Co1 Ni1 Pt2 in Pmmm / DFT-PBE / lattice constant a: 2.703 Å / lattice constant b: 3.673 Å / lattice constant c: 5.411 Å / density: 15.70 g/cm³ / mean distance to the nearest neighbour: 2.651 Å
WSiC2 in P63mc, -1.5% biaxial strain in the (0001) plane / DFT-PBE / strain normal to the (0001) plane: 0.798 %
Mg2 Y1 in Fd-3m / MACE-MPA-0 (machine-learned potential) / formation energy: -0.09 eV per atom [measured: Mg2 Y1 (P63/mmc): formation enthalpy -42.61 kJ/mol (calorimetry)]
F4 Sr1 Zn1 in Cmc21 / DFT (r2SCAN) / volume: 13.7 Å³ per atom [measured: F4 Sr1 Zn1 (I41/a): volume 14.42 Å³/atom (diffraction)]
LiCuO in I4/mmm / DFT-PBE / energy relative to the Cmme structure: -129.5 meV/atom
As2 In5 P1 Sb2 in Cm, (010) biaxial strain, ε = -3.6% / DFT-PBEsol / volume: 28.7 Å³ per atom
SnPbO3 in Amm2, -1.2% biaxial strain in the (001) plane / DFT-PBEsol / computed smallest direct gap: 2.331 eV [measured: unstrained SnPbO3 (Fd-3m): band gap 2.8 eV (powder, UV-vis diffuse reflectance)]
Ba1 Hf2 O6 Sn1 in P4/mmm / SevenNet-0 (machine-learned potential) / shear modulus (Hill average): 82.42 GPa / Young's modulus (Hill average): 212.8 GPa / elastic constant C11: 307.4 GPa / elastic constant C12: 106.7 GPa / elastic constant C13: 95.64 GPa / elastic constant C33: 313.6 GPa
CdCl2-type NiCl2, (0001) biaxial strain, ε = -1% / LDA (VWN) / net magnetic moment: 0.67 μB per atom
S5 Se3 Ta2 W2 in P3m1 / r²SCAN+rVV10 / computed band gap: 0.00 eV
orthorhombic FeSe in Cmme, +1.5% biaxial strain in (001), no Poisson relaxation / r²SCAN+rVV10 / largest spin moment on one atom: 2.944 μB
Co2 O5 Sr2 in P4/mmm, FM spin arrangement / LDA+U / density of states within about 0.2 eV of the Fermi level: 0.412 states/eV per atom / spin polarisation near the Fermi level: -86.58 % / largest spin moment on one atom: 2.762 μB [measured: SrCoO2.5 (Ima2): ordered moment 3.12 μB (for Co, give or take 0.13, the larger of two, on the octahedral site, at 10 K, by neutron diffraction, on a powder)]
In1 N4 Sc2 Y1 in I4/mmm, [110] axis strained uniaxially by -3% / DFT-PBE (remark: doubtful) / mean electronic relative permittivity: 10.37 / long-wavelength refractive index (mean over directions): 3.220
In8 S1 Se3 Te4, 2D sheet / PBE0@PBE / computed band gap: 2.44 eV
rutile SnO2 in P42/mnm / DFT-PBE / volume: 12.5 Å³ per atom [measured: volume 11.91 Å³/atom (diffraction)]
Al1 Ga7 P8 in P3m1 / revPBE / mean electron effective mass: 0.17 electron masses